Calculations on ordered MgSn₀.₅Ge₀.₅N₂ [#31] with HSE (remark: without LO-TO splitting) yield a highest optical phonon frequency at Γ of 748 cm-1.
Calculations on a (100)-oriented CuInSiTe₄ surface [#82] with the study of adsorption in HSE06+D4 (starting from r²SCAN's structures) yield an E_ads of CO (HSE06+D4) of -0.79 eV.
With r²SCAN, we obtain for the (0001) surface of Ti5Si3C [P63/mcm] a surface energy per unit area of 2.24 J/m².
With HSE06+D3, we obtain for Cd₂GeS₄ [#121] a computed smallest direct gap of 3.32 eV, a computed band gap with SOC of 3.21 eV, a crystal density of 4.19 g/cm3 and an energy above the lowest-energy combination of other phases of 8 meV per atom.
Calculations on a (32̄1̄2)-oriented N₃₂Si₁₅V surface [#148] with r²SCAN yield a surface energy per unit area of 2.88 J/m².
Calculations on Pd₁₅Se₃₂V [#2] (compare: elements) with GGA-PBEsol yield a volume V from the PBE functional revised for solids (PBEsol) of 19.25 A^3/atom, a PBEsol formation energy of -0.344 eV/atom and a maximum local magnetic moment (PBEsol) of 1.33 μ_B.
Calculations on the (210) surface of Nb6AlSn [Pm-3] with r²SCAN yield a surface energy per unit area of 2.07 J/m².
Calculations on HgNi₂Se₃ [#164] with r²SCAN yield a net magnetic moment μ of 0.00 μ_B/atom.
Calculations on HgTe₃Zn₂ [#44] with HSE06+D3 yield a ΔHf of -0.41 eV/atom.
Experimentally, HgS (F-43m) has a density of 7.712 g/cm³ (sphalerite, 298 K, X-ray density). Experimentally, HgS (F-43m) has an optical gap of 0.54 eV (film, absorption edge from transmission and reflection). With HSE06+D3, we obtain for β-HgS [#216] a computed smallest direct gap of 0.43 eV, a computed band gap with SOC of 0.38 eV, a crystal density of 7.75 g/cm3 and an energy above the lowest-energy combination of other phases of 9 meV per atom.
Calculations on the (332) surface of NbW8 [I4/mmm] with r²SCAN yield a surface energy per unit area of 3.63 J/m².
Calculations on Ca8Y [I4/mmm] with r²SCAN+rVV10 yield a bulk elastic modulus of 20 GPa.
With RPBE, we obtain for AcMg₄Pd₂ [#136] an E_ads(H) from RPBE of -0.48 eV, a *CO adsorption energy ΔE from RPBE of -0.786 eV and a RPBE adsorption energy of H relative to that of CO of 0.31 eV.
Calculations on Mn₅O₁₂Si₃ [#15] with r²SCAN yield a G-modulus of 57 GPa and a tensile modulus of 151 GPa.
With G₀W₀@r²SCAN (with r²SCAN's spin-orbit coupling added), we obtain for Rb2SnSb2Se6 [P-3] a computed minimum direct band gap (G0W0+SOC) of 1.80 eV and a computed Eg,dir − Eg (G0W0+SOC) of 0.34 eV.
With r²SCAN, we obtain for the (20-21) surface of Mn2Al5 [P63/mmc] a surface energy per unit area of 1.58 J/m².
With the RPA on the spins' coupling (on r²SCAN+U's orbitals), we obtain for Rb2NiF4 [I4/mmm] a RPA energy difference ΔE = E(AFM) − E(FM) of -36 meV per magnetic atom and an exchange coupling J through a single anion (RPA) of -8.9 meV.
Calculations on a (0001)-oriented ordered MnFe₂Ge₀.₅Si₀.₅ surface [#166] with r²SCAN yield a surface energy per unit area of 1.94 J/m².
With RPBE, we obtain for a (110)-oriented Ag₂Mg₄Sr surface [#139] (slab: large) an E_ads(Cl) from RPBE of -2.32 eV, a *OH adsorption energy ΔE from RPBE of -1.68 eV and a RPBE adsorption energy of Cl relative to that of OH of -0.641 eV.
Calculations on a neutral missing sulfur atom (v_S) in orthorhombic InLiS₂ with r²SCAN+rVV10 yield a change in total cell magnetization due to one vacancy of 0.00 μ_B.
With the study of adsorption in HSE06+D4 (starting from r²SCAN's structures), we obtain for a (101̄0)-oriented Cl₉Cs₃Mo₂ surface [#194] an E_ads of CO (HSE06+D4) of -0.18 eV.
With r²SCAN+rVV10, we obtain for HfLa₃Sb₅ [#193] a crystal density of 7.85 g/cm3, an energy above the lowest-energy combination of other phases of -37 meV per atom, an atomization energy per atom of 4.92 eV/atom and a DOS at the Fermi level of 0.31 per eV per atom.
With r²SCAN, we obtain for the (312) surface of Nb6GaSn [Pm-3] a surface energy per unit area of 2.07 J/m².
Calculations on the (111) surface of Ho2NiSi3 [Fmmm] with the study of adsorption in HSE06 (starting from r²SCAN's structures) yield a HSE06 adsorption energy of H of -0.44 eV, a HSE06 adsorption energy of CH₃ of 0.24 eV and a HSE06 adsorption energy difference E_ads(H) − E_ads(CH₃) of -0.68 eV.
With PBE0, we obtain for O₁₆P₃VZn₆ [#1] a computed smallest direct gap of 6.16 eV, a crystal density of 3.74 g/cm3 and an energy above the lowest-energy combination of other phases of 2 meV per atom.
Calculations on a neutral missing thulium atom (v_Tm) in Mg₃RuTm₂ [#123] with r²SCAN (remark: 4f moments left out) yield a change in total cell magnetization due to one vacancy of 0.00 μ_B.
Calculations on Pd5Se8 [F-43m] with r²SCAN+rVV10 yield a G-modulus of 13 GPa and a tensile modulus of 37 GPa.
With r²SCAN, we obtain for the (101) surface of DyRhSi [Pnma] a work function of 2.91 eV.
Calculations on CHf₂ [#166] (treated as non-magnetic) with r²SCAN yield a volume per atom of 16.3 A^3/atom.
With HSEsol, we obtain for ordered Bi₃In₅Te₀.₂₅Se₁₁.₇₅ [#1] a computed band gap of 1.81 eV.
With r²SCAN+U+rVV10, we obtain for TaMoO5 [C2/c] a crystal density of 7.04 g/cm3 and an energy above the lowest-energy combination of other phases of 49 meV per atom.
With HSE, we obtain for Cu₂Se₃Ti [#12] a computed smallest direct gap of 0.97 eV.